Computed values

tetragonal YGe2TaO8 (space group I-4), neutral point defect V_{Ge} (site 2 of 2), 24 atoms per supercell, pure elements as reference | DFT-HSE06 | defect formation enthalpy ΔH_f: 10.97 eV
orthorhombic Ta5GaB2 (space group Fmmm), neutral point defect Ga_{Ta} (3-fold site), 32 atoms per supercell, pure elements as reference | vdW-DF-cx (remark: doubtful: it includes the strain energy of another functional's geometry) | defect formation enthalpy ΔH_f: 2.30 eV
tetragonal Nb5Mo3(1 1 0) surface (space group P4/mmm), slab thickness = 11.3 Å | r²SCAN+D3(BJ)-ATM | electronic DOS in a window of about ±0.2 eV centered on the Fermi energy: 0.907 states/eV per atom
tetragonal Nb2WCo9 (space group P4/mmm), point defect Ta_{Nb}, 1 in every 8 substituted | DFT-PBEsol | substitutional energy: -0.28 eV
tetragonal ordered Zr0.25Ti0.75Fe (space group P4/mmm), neutral point defect V_{Ti} (site 3 of 3), 32 atoms per supercell, pure elements as reference | SevenNet-l3i5 (machine-learned potential) | defect formation enthalpy ΔH_f: 3.53 eV
rhombohedral CdSnAsSb(11-20) surface (space group R3m), slab thickness = 4.4 Å | DFT-PBEsol | conduction band minimum below the vacuum level: 4.17 eV
β-cuprous aluminum tetrachloride | DFT-r2SCAN | lattice constant a: 12.73 Å | cell parameter along the b axis: 7.599 Å | lattice parameter c: 6.113 Å [experiment: a = 12.839, b = 7.646, c = 6.126 Å (293 K, diffraction, on the paper's own axes)]
Mo2PtC (space group P-3m1), N substituting for C, 1 in 9 | DFT-HSE06 | substitutional energy: -0.17 eV
CuGa2AsTe2 (space group I-4m2), (100) surface, 4.2 Å film | DFT-r2SCAN | specific surface energy: 0.41 J m-2
Sc2RhIn8 (space group P4/mmm), neutral In vacancy (site 3 of 3), 33-atom cell | DFT-PBEsol | average displacement of first-nearest-neighbor atoms away from the defect site: -0.072 Å | maximum displacement of a host atom from its unrelaxed position: 0.611 Å
ScBiSb2Te6 (space group Cm) | r²SCAN+D3(BJ) | calculated widest DOS gap near the Fermi level E_F: 0.704 eV | calculated gap between the highest occupied and lowest unoccupied levels: 0.704 eV
hexagonal SrHOI (space group P63mc) | HISS | calculated smallest direct gap: 5.016 eV
tetragonal ordered Ge0.5Si2.5N4 (space group I-4) | HSE06+SOC | calculated widest DOS gap near the Fermi level E_F: 5.254 eV | calculated gap between the highest occupied and lowest unoccupied levels: 5.254 eV
orthorhombic Ta4NbWP6 (space group Imm2), neutral point defect V_{P} (next to 2 Nb, 3 Ta and 1 W), 36 atoms per supercell, pure elements as reference | DFT-PBEsol | defect formation enthalpy ΔH_f: 4.48 eV
rhombohedral CoPtF6 (space group R-3), point defect Ni_{Co}, 1 in every 4 substituted | DFT-r2SCAN | lattice constant a: 4.967 Å | lattice parameter c: 13.66 Å | ⟨d_NN⟩ (dopant site, 6-fold coordination): 1.987 Å | volume change per atom: -0.806 %
stannite copper zinc germanium sulfide, point defect C_{Zn}, 1 in every 5 substituted | DFT-HSE06 (remark: doubtful) | calculated widest DOS gap near the Fermi level E_F: 0.607 eV [experiment: undoped Cu2ZnGeS4 (stannite, I-42m): band gap 2.25 eV (300 K, direct)]
tetragonal Nb2Si(1 0 0) surface (space group I4/mcm), slab thickness = 12.3 Å | DFT-PBEsol | specific surface energy: 3.16 J m-2
tetragonal MnAl2Ga (space group P42/mnm) | DFT-PBEsol | atomic volume: 15.9 Å^3/atom
rhombohedral GaAl6P4As3 (space group R3m), neutral point defect Ga_{P} (site 4 of 4), 42 atoms per supercell, pure elements as reference | PET-OMat-S (machine-learned potential) | defect formation enthalpy ΔH_f: 3.35 eV
monoclinic Sc5S7 (space group C2/m), point defect O_{S} (site 4 of 4), 1 in every 21 substituted | DFT-r2SCAN | lattice constant a: 11.95 Å | cell parameter along the b axis: 3.547 Å | lattice parameter c: 11.13 Å | ⟨d_NN⟩ (dopant site, 5-fold coordination): 2.435 Å | volume change per atom: -1.593 %
tetragonal MgAg2GeTe4 (space group I-42m) | DFT-r2SCAN | calculated widest DOS gap near the Fermi level E_F: 0.543 eV | calculated gap between the highest occupied and lowest unoccupied levels: 0.338 eV
MgHgZn2Te4 (space group I-4) | DFT-HSE06 | VRH shear modulus G: 18.55 GPa | Hill-averaged Young's modulus: 48.63 GPa | stiffness matrix element C11: 59.24 GPa | stiffness matrix element C12: 35.30 GPa | stiffness matrix element C13: 34.81 GPa | stiffness matrix element C33: 57.36 GPa
cubic perovskite RbUO3, K substituting for Rb, 1 in 7 | r²SCANh | calculated gap between the highest occupied and lowest unoccupied levels: 2.606 eV | net magnetic moment of the simulation cell (spin only): 7 Bohr magnetons | largest local spin magnetic moment μ_spin: 0.890 Bohr magnetons
monoclinic Mg5NiO6 (space group C2/m), neutral point defect V_{Mg} (site 1 of 3), 36 atoms per supercell, pure elements as reference | optPBE-vdW | defect formation enthalpy ΔH_f: 5.55 eV